Calculated properties

Crystal & Symmetry & Method & Result & experiment \\
\hline
Rb$_{4}$Fe$_{2}$O$_{5}$ & C2/c & r2SCAN+U shifted to the HSE06 gap & refractive index at 589 nm (at 36° from a) 1.72; refractive index at 589 nm (along b) 1.83; refractive index at 589 nm (at 50° from c) 1.86 & - \\
BiHfSe & P3m1 & r2SCAN+rVV10 & interband ε2 (0.5 eV) 0.00; interband ε2 (0.75 eV) 1.3; interband ε2 (1 eV) 23; interband ε2 (1.25 eV) 45; interband ε2 (1.5 eV) 20; interband ε2 (2 eV) 13 & - \\
CaAgP & P$\bar{6}$2m & r2SCAN meta-GGA & mean Bader basin volume (Ca) 13.3 Å³; mean Bader basin volume (Ag) 20.6 Å³; mean Bader basin volume (P) 25.8 Å³ & - \\
lithium hexafluorozirconate (Li$_{2}$ZrF$_{6}$) & P2$_{1}$/c & r2SCAN meta-GGA & volume 10.6 Å³/atom & volume = 10.71 Å³/atom (293 K, diffraction) \\
NbAuZnAl & Pmmm & r2SCAN meta-GGA & shear modulus 70.0 GPa; Young's modulus 182 GPa; Poisson ratio 0.30; density 9.94 g/cm³; hydrostatic bulk modulus 152 GPa; universal anisotropy index 0.31 & - \\
LiSrPaSe$_{4}$ & Imma & r2SCAN+rVV10 & nearest neighbours (Pa–Se) 2.67 Å; nearest neighbours (Li–Se) 2.71 Å; nearest neighbours (Sr–Se) 2.98 Å & - \\
Cu2MgV2O8 & C2/m & r2SCAN meta-GGA & magnetic moment 0.00 μB/atom & - \\
SnGeF6 & Fm-3m & r2SCAN meta-GGA & electrons per atom (filled shells, Sn 5s) 1.9; band centre from the valence band top (filled shells, Sn 5s) -2.56 eV; electrons per atom (filled shells, Sn 5p) 0.6; band centre from the valence band top (filled shells, Sn 5p) -4.95 eV; electrons per atom (filled shells, Ge 4s) 0.5; band centre from the valence band top (filled shells, Ge 4s) -8.87 eV & - \\
Y2Ni3AuSi4 & P-4m2 & r2SCAN meta-GGA & field gradient Vzz (Y) 2.72 ×10²¹ V/m²; field gradient's asymmetry (Y) 0.31 & - \\
Mg$_{3}$Au$_{4}$Sn & Im$\bar{3}$m & r2SCAN meta-GGA & interband ε2 (3 eV) 4.4; interband ε2 (5 eV) 2.4 & - \\
Ag$_{2}$Zn$_{5}$Ga$_{4}$ & C2/m & r2SCAN meta-GGA & resistivity times mean free path along worst axis 17.7 ×10⁻¹⁶ Ω m² & - \\
BiSbTe$_{2}$ & P3m1 & HSE06 hybrid DFT & calculated band gap 0.00 eV & - \\